Y6MoO12 [R-3] / PBEsol (remark: doubtful) / electron band mass: 3.39 m₀
Mg₂GeO₄ [Fddd] / r²SCAN+D3(BJ) / atomic volume: 11.0 A^3/atom; vs experiment: Mg2GeO4 (Fd-3m): volume = 10.01 Å³/atom (diffraction)
KAgSe [P4/nmm] / r²SCAN+SOC / computed smallest valence-to-conduction band gap at the same k-point: 0.846 eV
MgSiO₃ [R3c] / PBEsol / electron band mass: 0.43 m₀
Mg₂HgSTe₂ [Imm2] / MACE-MPA-0 (machine-learned potential) / bulk modulus B0: 37 GPa
ordered Ba₀.₅Sr₀.₅AgP [P-3m1], biaxial ε∥ = -1.2%, (0001) plane / HSE06 / atomic volume: 24.4 A^3/atom
ordered Sc₀.₃₇₅In₀.₃₇₅Ga₀.₂₅N [P2/m] / DD-r²SCANH / computed smallest valence-to-conduction band gap at the same k-point: 2.725 eV
ordered Ba₂Zn₀.₅Cd₀.₅ [Cmmm] / rev-vdW-DF2 / bulk modulus B0: 15 GPa
TiZrB2 [Amm2], on the lattice of TiTaB2 / PBEsol / intrinsic resistivity at 300 K: 18.4 uOhm cm
K₅AgO₂S [P4/mmm] / r2SCAN (remark: without LO-TO splitting) / highest Γ-point phonon frequency: 548 cm^-1
ordered Zn₀.₇₅Hg₀.₂₅S₀.₇₅Te₀.₂₅ [Pmm2], in the Cd₃HgS₃Te lattice / LDA / average DOS within approximately ±0.2 eV of the Fermi level: 0.049 states/eV per atom
Sc2HfCu [P4/mmm], +1% uniaxial strain along [001], other dimensions held / HSE06 (remark: without LO-TO splitting) / highest Γ-point phonon frequency: 178 cm^-1